| formula | space group | system | method | remark | result | expt. |
|---|---|---|---|---|---|---|
| In2S3 | R-3c | (10-11) surface, 11.0 Å film | PW91 | - | calculated bandgap energy 0.89 eV | bulk In2S3 (β, I41/amd): band gap = 2.0 eV |
| monoclinic TaNbO₅ | Cm | V_Ta[0] center, 28-atom simulation cell | HSE06@PBE | doubtful | calculated widest gap in the density of states around EF 1.534 eV; calculated E_gap (HOMO-LUMO) 0.957 eV; net magnetic moment of the simulation cell (spin only) 1 μB; largest single-site spin moment (m_max) 0.863 μB | - |
| L12 HfAl3 | Pm-3m | (111) surface, 21.1 Å film | r²SCAN | doubtful: it includes the strain energy of another functional's geometry | surface energy per unit area 1.07 J/m² | - |
| monoclinic ordered W₀.₅Mo₀.₅O₃ | Pm | - | LDA | - | calculated Eg^dir 2.184 eV | - |
| TiSnO4 | I-4m2 | (100) surface, 7.7 Å film | HSE03 | - | valence band maximum below the vacuum level 8.03 eV | - |
| cubic BaSrTiNbO₆ | F-43m | - | GGA-PBE | - | electronic DOS in a window of about ±0.4 eV centered on the Fermi energy 0.221 states/eV per atom; mixing enthalpy with respect to I4/m Sr₂TiNbO₆ and I4/m Ba₂TiNbO₆ 6.642 meV/atom | - |
| rhombohedral nickel germanide | R-3m | (11-20) face, 5.6 Å thin film | GGA-PBEsol | - | surface energy per unit area 1.05 J/m² | - |
| Si3Ge3N8 | Pm | - | GGA-PBE | - | calculated bandgap energy 3.08 eV | - |
| MnS2 | P-1 | - | PBE+D3(BJ) | - | E_f -0.69 eV atom⁻¹ | MnS2 (Pa-3): formation enthalpy = -0.774 eV/atom (298 K) |
| monoclinic Bi₂Sb₂SeSTe₄ | Cm | - | optB88-vdW | - | harmonic average of the effective mass of holes over crystal directions 0.094 m_0 | - |
| monoclinic PtCu₃ | C2/m | (0 1 0) face, 5.4 Å thin film | MEAM (force field) | - | surface energy per unit area 1.69 J/m² | - |
| monoclinic Ru₄PdNi₃Si₄ | Pm | V_Ru[0] center (site 1 of 4), 24-atom supercell, referenced to the pure elements | rev-vdW-DF2 | doubtful: it includes the strain energy of another functional's geometry | formation energy E_f 1.09 eV | - |
| hexagonal WSeTe | P6₃mc | Sb_Se center, 1-in-8 replacement | r²SCAN+rVV10 | - | calculated widest gap in the density of states around EF 0.677 eV; calculated E_gap (HOMO-LUMO) 0.000 eV | - |
| InSe | R3m | sheet, 2 layers | HSE03 | - | electron affinity χ 4.32 eV | InSe (layered, R3m): electron affinity = 4.45 eV (few layers) |
| anatase TiO2 | I41/amd | N substituting for O, 1 in 20 | PBEsol+U | - | net magnetic moment of the simulation cell (spin only) 1 μB; largest single-site spin moment (m_max) 0.721 μB | - |
| rhombohedral Cd₂NF | R-3m | (11-20) face, 6.9 Å thin film | LDA | - | surface energy per unit area 1.34 J/m² | - |
| monoclinic gallium(II) telluride | - | 2D sheet, 1-layer slab | HSE06@PBE | - | electron affinity χ 3.46 eV | - |
| orthorhombic BaSrHf₂O₆ | Cmmm | - | GGA-PBE | doubtful | E_f -3.38 eV atom⁻¹ | - |
| monoclinic SrZrNi₄P₄ | C2/m | V_P[0] center (site 1 of 2), 30-atom simulation cell | GGA-PBE | - | electronic DOS in a window of about ±0.4 eV centered on the Fermi energy 0.447 states/eV per atom | - |
| trigonal tellurium | - | (0001) face, 13.9 Å thin film | r²SCAN | - | surface energy per unit area 0.50 J/m² | - |
| cubic Sr₄ZrTi₃O₁₂ | Im-3m | - | LDA | - | electron effective mass 0.57 m_0 | - |
| Sn2Ge2SeTe3 | Pm | - | LDA | doubtful: the gap is so narrow that the bands may be crossed or inverted | calculated Eg^dir 0.281 eV | - |
| CuGaS2 | R-3m | neutral Ga vacancy, 28-atom cell, from the pure elements | MACE-MPA-0 (machine-learned potential) | - | formation energy E_f 0.92 eV | - |
| rhombohedral Cd₃Hg₂Zn₂Te₇ | R3m | Sb_Te center (site 3 of 7), dopant: Sb, 4.76% | GGA-PBE | doubtful | net magnetic moment of the simulation cell (spin only) 0.367 μB; largest single-site spin moment (m_max) 0.038 μB | - |